First-principles data

[PBE] Fe₄Co (space group I4/m, No. 87): magnetic moment = 2.3 μB per atom
[PBE+U] CdMnBr2Cl2, sheet: magnetic moment = 0.8 μB per atom
[PBE] rutile-type CrO₂(100) surface, slab thickness = 6.6 Å: magnetic moment = 0.7 μB per atom
[PBEsol] Sr3Fe2O5 (space group Immm): magnetic moment = 0.5 μB per atom
[r2SCAN] CoFe(001) surface (space group Imma, No. 74), slab thickness = 15.9 Å: magnetic moment = 2.3 μB per atom
[LDA] C14 Laves phase NbFe₂ (space group P6₃/mmc, No. 194) (remark: doubtful): magnetic moment = 0.1 μB per atom
[r2SCAN] VFe(110) surface (space group Pm3̄m, No. 221), slab thickness = 6.0 Å (remark: doubtful): magnetic moment = 0.2 μB per atom
[r2SCAN] Fe2CoNi (space group Cmcm): magnetic moment = 2.1 μB per atom
[PBE] CoAuZn₂(110) surface (space group P4/mmm, No. 123), slab thickness = 6.6 Å: magnetic moment = 0.2 μB per atom
[PBEsol] CoPt(001) surface (space group C2/m, No. 12), slab thickness = 13.3 Å: magnetic moment = 1.1 μB per atom
[PBE] KCrS2 (space group R-3m), (11-20) surface, 7.2 Å film: magnetic moment = 0.8 μB per atom
[r2SCAN] YCu₂Er (space group Fm3̄m, No. 225): magnetic moment = 0.7 μB per atom
[rev-vdW-DF2] TiCrTe₄ (space group C2/m, No. 12), two-dimensional crystal, number of layers: 1: magnetic moment = 0.4 μB per atom
[PBEsol] MnFe₂Co₂(001) surface (space group C2/m, No. 12), slab thickness = 4.4 Å: magnetic moment = 2.2 μB per atom
[rev-vdW-DF2] CoNiBr₄ (space group C2/m, No. 12), two-dimensional crystal, number of layers: 1 (remark: doubtful: the cells may be in different spin or electronic states, so their differences needn't come from the stated change): magnetic moment = 0.8 μB per atom
[PBE] CoAg2Cu (space group P4mm): magnetic moment = 0.4 μB per atom
[PBEsol] L10 FePd(110) surface, slab thickness = 3.8 Å: magnetic moment = 1.7 μB per atom
[PBEsol] dhcp Co(0001) surface (space group P6₃/mmc, No. 194), slab thickness = 13.9 Å: magnetic moment = 1.7 μB per atom
[PBEsol] CrMnAs2 (space group Pmc21), (010) surface, 18.2 Å film: magnetic moment = 0.9 μB per atom
[LDA] CrPSe₄ (space group C2/m, No. 12), two-dimensional crystal, 2-layer: magnetic moment = 0.5 μB per atom
[PBEsol] NiFe, thin film exposing the (101) face, t_film ≈ 10 Å, surface ∥ parent {111}_cubic, outermost Fe → Mn: magnetic moment = 1.8 μB per atom
[r2SCAN] CoPt₂Ni₂(010) surface (space group Imm2, No. 44), slab thickness = 3.6 Å: magnetic moment = 0.9 μB per atom
[r2SCAN] MnAu₂(001) surface (space group I4/mmm, No. 139), slab thickness = 4.3 Å: magnetic moment = 1.6 μB per atom
[PBEsol] FeCoPtNi (space group Pm, No. 6): magnetic moment = 1.3 μB per atom; vs experiment: Fe0.25Co0.25Ni0.25Pt0.25 (alloy, Fm-3m): saturation moment per atom 1.456 μB (50 K, isothermal magnetization curve)